First-principles data

| formula | symmetry | case | functional | result | measured |
|---|---|---|---|---|---|
| PdSe2 | P21/c | +1% biaxial strain in the (001) plane | optB88-vdW | average volume per atom 22.6 Å3/atom | unstrained PdSe2 (Pbca): volume = 21.20 Å³/atom (diffraction) |
| Cs2PbF6 | P-3m1 | - | DFT-LDA | ΘD (elastic) 200.0 K | - |